{"formula": "Ga₂Al₂BAs₅", "sg": "Cm", "case": "Cm order with 53% unlike pairs", "xc": "hybrid DFT (HSE06)", "cell volume per atom [Å3/atom]": 20.8}
{"formula": "2H-YCuO₂", "sg": "P6₃/mmc", "case": "-1.5% biaxial strain in the (0001) plane", "xc": "DFT (PBEsol)", "cell volume per atom [Å3/atom]": 14.8}
{"formula": "ordered Mg₁.₅Zn₀.₅SnO₃", "sg": "P4mm", "case": "at 3 GPa", "xc": "rev-vdW-DF2", "remark": "doubtful", "hole effective mass (harmonic mean over directions) [mₑ]": 1.790}
{"formula": "YbAg₂", "sg": "Fd3̄m", "expt.": "YbAg2 (Imma): volume = 22.93 Å³/atom (diffraction)", "xc": "PET-OMat-S (machine-learned potential)", "cell volume per atom [Å3/atom]": 20.9}
{"formula": "ordered Zr₀.₅Ti₀.₅Si₂", "sg": "P1̄", "case": "+4.5% shear strain between [100] and [010]", "xc": "MN15-L", "N(E) within ~0.4 eV of EF [states/eV per atom]": 0.291}
{"formula": "SbAl4PAs4", "sg": "R3m", "xc": "DFT (LDA)", "N(E) within ~0.2 eV of EF [states/eV per atom]": 0.308}
{"formula": "TiMo2S4Te2", "sg": "P3m1", "xc": "r2SCAN+D3(BJ)", "N(E) within ~0.2 eV of EF [states/eV per atom]": 0.362}
{"formula": "ditin trisulfide", "sg": "C2/m", "xc": "DFT (PBEsol)", "power reflection coefficient at 589 nm [%]": 28.72, "589 nm refractive index": 3.093, "extinction coefficient k at 589 nm": 0.777, "193 nm refractive index": 1.255, "extinction coefficient k at 193 nm": 2.273}
{"formula": "BaCu₂P₂", "sg": "I4/mmm", "case": "+3.6% biaxial strain in the (100) plane, other dimensions held", "xc": "DFT (r2SCAN)", "nearest-neighbor distance averaged over all atoms [Å]": 2.569, "minimum distance from Ba to its nearest neighbors [Å]": 3.447, "longest center-to-vertex distance in the Ba coordination polyhedron [Å]": 3.751}
{"formula": "zinc fluorotitanate", "sg": "R3̄", "xc": "DFT (PBEsol)", "ΔHf [eV/atom]": -3.01}
{"formula": "ordered InAlSb₀.₅P₂.₅", "sg": "I4̄m2", "xc": "MACE-MPA-0 (machine-learned potential)", "frequency of the lowest Γ-point optical mode (negative values denote imaginary frequencies) [cm⁻¹]": 27.80}
{"formula": "K₂TeBrCl₅", "sg": "I4mm", "xc": "DFT (LDA)", "calculated energy band gap [eV]": 2.22}